Computed values

Formula & Space group & System & Theory & Remark & Result & measured \\
\hline
Rh2O3 & R-3c & +2% biaxial strain in the (0001) plane & PET-OMat-S (machine-learned potential) & - & energy relative to the unstrained structure 7.887 meV per atom; average in-plane stress (tensile positive) 5.912 GPa & - \\
Cd2SeTe & P-6m2, No. 187 & pressure: 4.5 GPa & GGA-PBE & - & volume strain εV -6.958 % & - \\
Fe3GeSn & R3m, No. 160 & -1.5% (0001) biaxial strain & GGA-PBE & - & magnetic moment 1.17 μB per atom & - \\
Si2V & I4/mmm, No. 139 & - & GGA-PBE & - & atomic volume 12.8 Å³/atom & Si2V (P6422): volume 12.82 Å³/atom (diffraction) \\
Pb2SeSnTe2 & Imm2, No. 44 & +1.6% biaxial strain parallel to (010), zero out-of-plane strain & mBJ & - & calculated bandgap 0.71 eV & - \\
FeMnNiPt & Pmm2, No. 25 & - & MACE-MPA-0 (machine-learned potential) & - & atomic volume 13.2 Å³/atom & - \\
HLiTe & Pmc21, No. 26 & - & GGA-PBE & doubtful & electron effective mass 0.53 mₑ & - \\
CuSeTeV & Pmm2, No. 25 & - & TPSS & - & magnetic moment 0.50 μB per atom & - \\
HfO2 & P42/nmc & - & GGA-PBEsol & - & a 3.552 Å; c-axis length 5.131 Å; theoretical density 10.80 g cm⁻³; ⟨dNN⟩ 2.057 Å & HfO2 (tetragonal, P42/nmc): density 10.1 g/cm³ \\
zinc-blende CdSe & F-43m, No. 216 & - & GGA-PBEsol & - & energy relative to wurtzite -0.63 meV per atom & - \\
MoSe3TeV & P3m1, No. 156 & constrained to the WMoSe3Te lattice & LDA & - & magnetic moment 0.13 μB per atom & - \\
Y3Ni13B2 & P6/mmm & at 1.5 GPa & r²SCAN & - & average DOS within approximately ±0.4 eV of the Fermi level 0.663 states/eV per atom; degree of spin polarisation around EF -26.84 %; largest local magnetic moment (spin contribution) 0.386 μ_B & - \\
NbW3Se8 & Imm2 & - & GFN1-xTB (tight binding) & - & calculated bandgap 0.00 eV & - \\
I3Y & - & two-dimensional crystal & PW91 & - & ionization potential (IP) 6.39 eV & - \\
Ta2HfC3 & I4/mmm & - & PET-OMat-S (machine-learned potential) & - & wavenumber of the lowest-lying optical phonon at the Brillouin zone centre (negative if imaginary) 135.3 cm-1 & - \\
AlCTi3 & Pm-3m, No. 221 & - & GGA-PBE & - & average DOS within approximately ±0.2 eV of the Fermi level 0.582 states/eV per atom & - \\
Ga4Li2PtRh & R-3m, No. 166 & +2% biaxial strain parallel to (0001), zero out-of-plane strain & GGA-PBE & - & average DOS within approximately ±0.2 eV of the Fermi level 0.328 states/eV per atom; energy relative to the unstrained structure 8.264 meV per atom; average in-plane stress (tensile positive) 4.466 GPa & - \\
LuRbSe2 & R-3m, No. 166 & +1.5% [0001] uniaxial strain & SevenNet-0+D3(BJ) (machine-learned potential) & - & energy relative to the unstrained structure 1.225 meV per atom; uniaxial stress (tension positive) 0.909 GPa & - \\
LiRuZn2 & Fm-3m, No. 225 & - & GGA-PBE & without LO-TO splitting & highest Γ-point phonon frequency 387 cm-1 & - \\
MoN2V & P-6m2, No. 187 & - & WC & - & calculated bandgap 0.00 eV & - \\
Ruddlesden-Popper O4Sr2Zr & - & pressure: 4 GPa & GGA-PBE & - & B0 136 GPa & - \\
Cu3AuBr4 & I4/mmm & - & PET-OMAD-S (machine-learned potential) & - & wavenumber of the lowest-lying optical phonon at the Brillouin zone centre (negative if imaginary) -49.57 cm-1 & - \\
tetragonal BiClO & - & pressure: 8 GPa & GW (G₀W₀@PBE) & doubtful: the result may have an error that comes from the set-up or the analysis & calculated Eg (direct) 3.402 eV & BiClO (P4/nmm) at ambient pressure: smallest direct gap 3.5 eV (298 K, optical absorption) \\
Co2P & Fm-3m, No. 225 & - & GGA-PBEsol & - & elastic constant C44 94.13 GPa; ν (Hill average) 0.295; longitudinal sound velocity vl (polycrystalline) 7.357 km/s; aggregate shear-wave velocity VS 3.964 km/s; elastic Debye temperature θD 591.9 K & - \\